Calculated properties

## tetragonal UNi2Si2 (uranium nickel silicide) (space group P4/nmm)
PET-OMat-S (machine-learned potential) results
isotropic shear modulus μ (Hill approximation): 62.64 GPa
modulus of elasticity (Hill average): 164.5 GPa
elastic stiffness coefficient c11: 224.7 GPa
elastic stiffness coefficient c12: 89.00 GPa
elastic stiffness coefficient c13: 123.4 GPa
elastic stiffness coefficient c33: 200.2 GPa

## CrIrZn4 (space group C2/m)
HSE06 hybrid DFT results
remark: not the ground state
density of electronic states g(E) within roughly 0.4 eV on either side of the Fermi level: 0.290 states/eV per atom
maximum site-projected spin moment: 3.880 μB

## tetragonal PdAuGa2 intermetallic (space group P4/mmm)
HSE06 hybrid DFT results
calculated VBM–CBM gap: 0.00 eV

## orthorhombic Ag2HgSnSe4 (silver mercury tin selenide) (space group Pmn21), +1% uniaxial strain along [001]
MACE-MPA-0 (machine-learned potential) results
E(ε) − E(0): 0.459 meV/atom
stress along the uniaxial loading direction (positive for tension): 0.504 GPa

## orthorhombic AlB3N2P2 (space group Pmm2)
DFT (PBEsol) results
density of electronic states g(E) within roughly 0.2 eV on either side of the Fermi level: 0.165 states/eV per atom

## hexagonal CaAuBi intermetallic (space group P63/mmc), at 2 GPa
WC results
mean atomic volume: 25.4 Å³/atom
expt.: CaAuBi (F-43m) at ambient pressure: volume = 26.80 Å³/atom (diffraction)

## orthorhombic TiCo6Al5 intermetallic (space group Cmmm)
PBEsol+DMFT results
max. long-lived d moment (PM state): 0.199 μB
maximum instantaneous local moment of a d shell: 1.580 μB
mass enhancement factor: 1.438

## PbFI, two-dimensional structure, +2% uniaxial strain in its plane, at right angles to a shortest lattice vector
G0W0+BSE results
E_b (lowest direct exciton): 0.725 eV
excitation energy of the lowest-lying bright excitonic state: 3.720 eV

## RuIrAg3Al5 (space group Cm)
SevenNet-0 (machine-learned potential) results
E_form: -0.37 eV per atom

## tetragonal Ir2NbGe2 (iridium niobium germanide) (space group I4/mmm)
rev-vdW-DF2 results
remark: doubtful: it includes the strain energy of another functional's geometry
E_form: -0.04 eV per atom

## BaSrSbCl (space group R3m)
SevenNet-0 (machine-learned potential) results
elastic stiffness coefficient c44: 25.39 GPa
Hill-averaged Poisson ratio: 0.326
polycrystalline P-wave velocity: 3.740 km s⁻¹
polycrystalline transverse sound velocity: 1.901 km s⁻¹
Θ_D (elastic): 187.8 K

## rhombohedral Ti3VC3N (space group R3m)
PBEsol+DMFT results
calculated VBM–CBM gap: 0.00 eV

## trigonal BeCd2Se2Te (space group P3m1)
r2SCAN meta-GGA results
elastic stiffness coefficient c13: 36.07 GPa
elastic stiffness coefficient c33: 104.7 GPa
elastic stiffness coefficient c44: 16.56 GPa
Hill-averaged Poisson ratio: 0.334
polycrystalline P-wave velocity: 3.857 km s⁻¹
polycrystalline transverse sound velocity: 1.928 km s⁻¹

## Na2PbI4 (space group Cmmm)
r2SCAN meta-GGA results
mean atomic volume: 38.9 Å³/atom

## orthorhombic Sn2N2BrI (space group Pmm2)
rev-vdW-DF2 results
E_form: -0.19 eV per atom

## Ta2GaSe2 (space group R-3m)
MACE-MPA-0 (machine-learned potential) results
remark: doubtful: it includes the strain energy of another functional's geometry
E_form: -0.44 eV per atom